Simulation summary

Ba3In2N4 (space group Pnna) by DFT-r2SCAN → volume 21 A^3/atom
Zn3In2Se6 (space group R3) by r2SCAN+rVV10 → volume 25 A^3/atom
Re2Al3Ge (space group Amm2) by DFT-r2SCAN → volume 14 A^3/atom
vanadium pentoxide (V2O5) (space group Cc) by DFT-r2SCAN → volume 13 A^3/atom; vs observed: V2O5 (Pmmn): volume 12.65 Å³/atom (diffraction)
CaPd2Zn (space group I4/mmm) by DFT-r2SCAN → volume 17 A^3/atom
AcPd3 (space group Pm-3m) by DFT-r2SCAN → volume 20 A^3/atom
Zr3Mo2TeS9 (space group P312) by r2SCAN+rVV10 → volume 22 A^3/atom
LaCuSn (space group P6_3mc) by DFT-PBEsol → volume 24 A^3/atom
NaSnN (space group P6_3mc) by optB86b-vdW → volume 18 A^3/atom; vs observed: volume 17.44 Å³/atom (220 K, diffraction)
RbHgCl (space group P4/nmm) by r2SCAN+rVV10 → volume 32 A^3/atom
Dy4TiS6 (space group C2/m) by DFT-r2SCAN → volume 22 A^3/atom
Hf8TiSi7O32 (space group I-42m) by r2SCAN+rVV10 → volume 11 A^3/atom
MgRuAs (space group P4/nmm) by DFT-r2SCAN → volume 17 A^3/atom
Na4WMo3O14 (space group Cmc2_1) by r2SCAN+rVV10 → volume 14 A^3/atom
CsBi2ClF6 (space group C2/m) by r2SCAN+rVV10 → volume 18 A^3/atom
Rh2ZrGa (space group I4/mmm) by DFT-r2SCAN → volume 16 A^3/atom
PbHg2Br3Cl3 (space group R3) by r2SCAN+rVV10 → volume 29 A^3/atom
MgIn2Te (space group I4/mmm) by DFT-PBEsol → volume 27 A^3/atom
ScRhSb (space group Pnma) by DFT-r2SCAN → volume 19 A^3/atom
Sb2(AsO4)(PO4) (space group P-1) by DFT-r2SCAN → volume 15 A^3/atom
NaLi2As (space group P6_3/mmc) by DFT-r2SCAN → volume 19 A^3/atom
Cs2RbKBr4 (space group R-3m) by r2SCAN+rVV10 → volume 42 A^3/atom
HgTaS2 (space group Pbcm) by rev-vdW-DF2 → volume 22 A^3/atom
NaBaLaI6 (space group P3) by r2SCAN+rVV10 → volume 38 A^3/atom
KCu2S2 (space group I4/mmm) by DFT-PBEsol → volume 18 A^3/atom
TiPN3 (space group Cc) by DFT-r2SCAN → volume 13 A^3/atom
lithium trifluoroberyllate (LiBeF3) (space group R-3) by r2SCAN+rVV10 → volume 14 A^3/atom
KNaAg2Cl4 (space group Cmmm) by DFT-r2SCAN → volume 23 A^3/atom
Na2BaSiO4 (space group I-42m) by DFT-r2SCAN → volume 14 A^3/atom
BaMg2RhH8 (space group Pmmm) by DFT-r2SCAN → volume 11 A^3/atom
BaCu6P2 (space group P4/mmm) by r2SCAN+rVV10 → volume 16 A^3/atom
PdBiAs (space group P2_13) by r2SCAN+rVV10 → volume 22 A^3/atom